DFT results

crystal  symmetry  system  theory  remark  VBM depth below vacuum [eV]  experimental value
zincblende zinc(II) oxide  -  (110) surface, 8.1-Å-thick slab  HSE06@PBE  -  7.48  ZnO (P63mc): ionisation energy = 7.82 eV (photoemission threshold)
SiGeC2  P-4m2  (100) surface, 4.7 Å film, hydrogen-capped  DFT-LDA  -  5.05  -
As₄S₃Se₃  Cm, monoclinic  isolated sheet, 2 ML  PBE+D4  doubtful  5.23  -
Ga₃Al₂P₅  R3m, rhombohedral  (112̄0) surface, 3.9-Å-thick slab  GGA-PBEsol  -  5.80  -
BaGa₂As₂  P2₁/c, monoclinic  (010) surface, 14.8-Å-thick slab  BLYP+D3  -  2.95  -
Mo₂SSe₃  Cm, monoclinic  isolated sheet, 2 ML  optB88-vdW  doubtful  4.96  -
Cu2O  Pn-3m  (111) surface, 7.3 Å film  GGA-PBEsol  -  4.89  ionisation energy = 5.54 eV (cuprite, simple cubic, (111) face, 300 K, photoemission with 6 eV laser light)
silicon  C2/m, monoclinic  (001) surface, H-terminated 20.4 Å slab  GGA-PBEsol  -  4.63  -
3R-molybdenum(IV) sulfide  -  isolated sheet, 3 ML  DFT-LDA  doubtful  5.53  MoS2 (2H monolayer, P63/mmc): ionisation energy = 6.02 eV (monolayer, UPS)
phosphorus  -  isolated sheet, +0.8% in-plane biaxial strain  vdW-DF-C09  -  5.15  -
Bi₂Sb₂Se₃Te₃  Cm, monoclinic  isolated sheet, 2 ML  PBE+D3(BJ)  doubtful  5.47  -
Ga₅P₂As₃  Cm, monoclinic  (010) surface, 3.9-Å-thick slab  HSE06@PBE  -  5.74  -
In₄Te₂SeS  Pm, monoclinic  isolated sheet, 2 ML  HSE06@PBE  doubtful  5.61  -
α-aluminium oxide  R3̄c, rhombohedral  (101̄1) surface, 6.0-Å-thick slab  GGA-PBE  -  8.07  -
SnGeO₄  Pmn2₁, orthorhombic  (100) surface, 9.3-Å-thick slab  r²SCAN  -  7.03  -
HgMg3S3Se  P3m1  (11-20) surface, 6.2 Å film  GGA-PBE  -  5.89  -
Sn5C4Ge  R3m  (11-20) surface, 3.7 Å film  r²SCAN+D3(BJ)+SOC  -  5.04  -
GeSb2Te4  R3m  sheet, 1 layer  rev-vdW-DF2  doubtful  4.74  -
zinc-blende ZnSe  F-43m  (110) surface, 6.0 Å film  GGA-PBEsol  -  5.66  ionisation energy = 6.82 eV ((110) face, photothreshold)
ScInN₂  C2/m, monoclinic  (010) surface, 6.5-Å-thick slab  GGA-PBE  -  4.35  -
AsI3  -  sheet  HSE  -  6.61  -
Sn₂ZnO₃  -  neutral Sn-on-Zn antisite in a sheet, 36-atom supercell  GGA-PBE  doubtful  5.22  -
α-PbO  P4/nmm  sheet, 2 layers  GGA-PBE  -  4.27  -
MgZnSSe  P3m1, trigonal  (112̄0) surface, 4.0-Å-thick slab  HSE06@PBE  -  7.14  -